Computed values

Crystal & Symmetry & System & Method & Remark & Result & lab value \\
\hline
N₂ interstitial in amorphous In-Zn oxide with a cation ratio of In:Zn = 1:1 & - & site next to a void, relaxing at q = 0 to an N₂ molecule with one N–In bond of 2.41 Å and no metal bond on the other N, Fermi level at the CBM, referenced to gas-phase N₂ & HSE06 (relaxed in HSE06) & a learned potential made the glass; not checked against measurements; without dispersion; one site in one model & energy of formation for charge state 0 1.53 eV & - \\
a shorted capacitor of polar (Pca21) Hf0.5Zr0.5O2 (111) between Co(0001) electrodes & - & 6 cation planes thick, ordered alloy, hcp Co strained to fit the film, abrupt single-domain model, polarization counted from cubic fluorite, at the interface that the polarization points toward & r2SCAN+rVV10 & not checked against measurements & density of atomic contacts across the interface between film-side Zr and electrode-side Co 15.5 per nm²; shortest Zr(film)–Co(electrode) distance 2.94 Å; average length of interfacial contacts between Zr atoms of the film and Co atoms of the electrode 3.09 Å & - \\
methylated amorphous SiO2 (a model of SiOCH), with 2.8 Si-CH3 and 1.4 OH per nm² & - & reaction O-H* + Ru(acac)2(CO)2 → O-Ru(acac)(CO)2* + Hacac (Ru(acac)2(CO)2 = bis(acetylacetonato)dicarbonylruthenium) at a full inhibitor layer of bis(dimethylamino)dimethylsilane (bound by SiMe2(NMe2)2 + H* → SiC4H12N* + C2H7N; 0.7 per nm²), 1.45 nm² cell, gas at 10 Pa & transition-state theory on ωB97M-V//r2SCAN+rVV10 & not checked against measurements; from a constrained structure, not a true saddle; one patch of a glass that a learned potential made; the slab may have a lower form; with estimated vibrations & common logarithm of the net per-site reaction rate in s⁻¹ at 150 °C, competition from other reactions ignored -15.3; common logarithm of the net per-site reaction rate in s⁻¹ at 250 °C, competition from other reactions ignored -11.9; common logarithm of the net per-site reaction rate in s⁻¹ at 350 °C, competition from other reactions ignored -9.6 & - \\
initially bare Ir(111), after adsorbing 1.3 Br per nm² & - & 0.76 nm² cell & rev-vdW-DF2//r2SCAN+rVV10 & r2SCAN+rVV10 missed its lab check on level shifts & E_vac − EF 5.29 eV; Φ(modified) − Φ(unmodified) -0.47 eV & - \\
SiI3OCH(CH2N(CH3)2)(CH3) adsorbed on Ni/Si-terminated NiSi(111) & - & - & detailed balance with unit sticking on rev-vdW-DF2 & this method missed its lab check on binding energies & log10(kd/s⁻¹) for desorption at 200 °C 1.8; log10(kd/s⁻¹) for desorption at 300 °C 4.9; log10(kd/s⁻¹) for desorption at 400 °C 7.1 & - \\
monoclinic MoO₂ & P2₁/c & - & optB88-vdW//rev-vdW-DF2 & not checked against measurements & E_form -2.2 eV atom⁻¹ & formation enthalpy -587.9 kJ/mol (298 K, Kubaschewski thermochemical tables) \\
N atom at the [12̄10]-axis symmetric tilt grain boundary on the (101̄2) plane of hcp Ru & - & Γ = 1/0.69 atoms/nm² & r2SCAN & not checked against measurements & solute energy at the most stable free-surface site on either side of the fracture, relative to interstitial solution in bulk Ru (negative = segregates) -2.76 eV & - \\
aqueous equilibrium [Zr(H2O)8]⁴⁺ ⇌ [Zr(OH)(H2O)6]³⁺ + H2O + H⁺ & - & - & ωB97M-V/SMD//B3LYP-D4 with no outer waters and a literature proton hydration energy & this method missed its lab check; the method's mean absolute error on like measurements is 4.1 log units & acid dissociation constant (pKa) at 25 °C -7.3; standard Gibbs free energy change for the reaction at 25 °C -41.6 kJ mol⁻¹ & - \\
InGaZnO₄ (amorphous, low density, 4.75 g/cm³) & - & H atom (of a hydroxyl; nearest O at 0.968 and 2.65 Å; its O has Zn at 1.99 Å (which has 4 O), In at 2.12 Å (4 O), In at 2.54 Å (5 O)) at an O vacancy holding two H (charge +2; as one H on metal and a hydroxyl; the missing O was bonded to 1 In and 3 Zn; nearest metals Zn at 1.9 Å, In at 1.9 Å, Zn at 2.0 Å, Zn at 3.1 Å and Zn at 3.2 Å) & LAK on r2SCAN geometries & such values missed their lab check, which had only other elements; a learned potential made the glass & ²H quadrupole coupling C_Q (eQV_zz/h) 0.295 MHz; EFG asymmetry parameter η 0.06 & - \\
MoCp2 adsorbed on Mo/Si-terminated tetragonal MoSi2(110) & - & - & rev-vdW-DF2 & - & longest C–H bond in the adsorbed species 1.17 Å & - \\
single Y atom on defective monolayer h-BN (free-standing, 4-atom vacancy: one N and its three first neighbours) & - & - & RPBE on r2SCAN+rVV10 geometries & not checked against measurements; leaving the opening costs more; this method shows no barrier at that structure & energy barrier for passing through the monolayer from the landing site -0.02 eV & - \\
In₂O₃ (Ia-3) doped with tin to 9.5×10²⁰ cm⁻³ (3.12% of the indium sites) & - & r2SCAN cell dimensions of the dopant-free crystal, periodic neutral dopants on 6-coordinate sites with O ligands, local point group -3, spin-orbit effects excluded & TASK on r2SCAN geometries & not checked against measurements; another form is close in energy, and other methods may prefer it & free electrons per dopant 1 & - \\
product complex in the MoO₂Br + SiBrCl₃ abstraction channel of the gas-phase MoO₂Br₂ + SiCl₃ reaction & - & in the doublet electronic state & ωB97X-D3(BJ) & - & S − S(separated reactants) at 298 K and 1 bar -156.7 J/(mol K); Σq_Hirshfeld (atoms of reactant 1) -0.25 e; net spin population on the first reactant fragment 0.98 & - \\
dissociative electron attachment to gas-phase TiI₃ yielding TiI₂⁻ + I & - & - & PBE0-D3(BJ)//ωB97X-D3(BJ) & not checked against measurements; a ground state's spin is unsure & thermochemical onset at 0 K 1.20 eV & - \\
AlAu & P2₁/m & gold-site vacancy (V_Au), Au(2e) site, first neighbor Al at 2.59 Å, monoclinic β = 92° & RPBE + dilute-defect thermodynamics & not checked against measurements & effective defect formation energy in the stoichiometric compound at low temperature 0.65 eV & - \\
amorphous In-Ga oxide (In:Ga = 1:1) & - & O atom (bonded to 2 In and 1 Ga; 3.68 Å from the defect) at an O vacancy holding two H (charge +2; as one H on metal and a hydroxyl; the missing O was bonded to 1 In and 2 Ga; nearest metals In at 2.0 Å, Ga at 2.2 Å, Ga at 2.2 Å, Ga at 3.2 Å and In at 3.3 Å) & HSE06 on r2SCAN geometries & such values missed their lab check; a learned potential made the glass; the structure isn't a minimum in HSE06 & ¹⁷O quadrupolar coupling constant C_Q 5.17 MHz & - \\